Cd2LaPt (#63) was studied in DFT (PBEsol), where its density of states within about 0.2 eV of the Fermi level equals 0.417 states/eV per atom.
Within hybrid DFT (HSE06), InBPSb (#156) is found to have a computed smallest direct gap of 1.179 eV and a hole mass (harmonic mean over directions) of 0.215 m_e.
FrK2AgAu2P2 (#12) was studied in DFT (PBEsol), where its lowest optical phonon at the zone centre (negative if imaginary) equals 39.79 cm⁻¹, its onset of strong absorption (10 per μm) equals 1.545 eV, its reflectance at 589 nm equals 36.58 %, its refractive index at 589 nm equals 3.563, its extinction coefficient at 589 nm equals 1.285 and its refractive index at 193 nm equals 1.388.
Within PBEsol+D3, GeBr4 (I-42m) (at 6 GPa) is found to have a volume of 24.6 Å³/atom. In the lab, GeBr4 (P21/c) at ambient pressure shows a volume of 34.68 Å³/atom (93 K, diffraction).
K2SnSeTe (P21/m) was studied in DFT (PBEsol), where its volume equals 38.0 Å³/atom.
Al3B2Sb5 (#119) (-4.5% biaxial strain in the (001) plane) was studied in sX-LDA, where its computed band gap equals 0.34 eV.
Within DFT (PBEsol), WP2 (#36) (+2.25% shear strain between [001] and [100]) is found to have a density of states within about 0.2 eV of the Fermi level of 0.182 states/eV per atom, an energy relative to the unstrained cell of 3.753 meV/atom and a shear stress of 3.673 GPa.
Within WC, Mg2Cu (#225) is found to have a volume of 20.0 Å³/atom. Experimentally, Mg2Cu (Fddd) has a volume of 18.22 Å³/atom (diffraction).
Pb4MgS3Se2 (#107) was studied in DFT (PBEsol), where its volume equals 25.4 Å³/atom.
IrBiSe (#198) (-1.6% uniaxial strain along [111]) was studied in DFT (LDA), where its computed band gap equals 0.52 eV.
Within DFT (r2SCAN), ordered Ba0.25Sr0.25Ca0.5S2 (#89) is found to have an energy of formation of -1.60 eV/atom.
Ba2LaSbO6 (#123) was studied in MACE-MPA-0 (machine-learned potential), where its bulk modulus equals 101 GPa.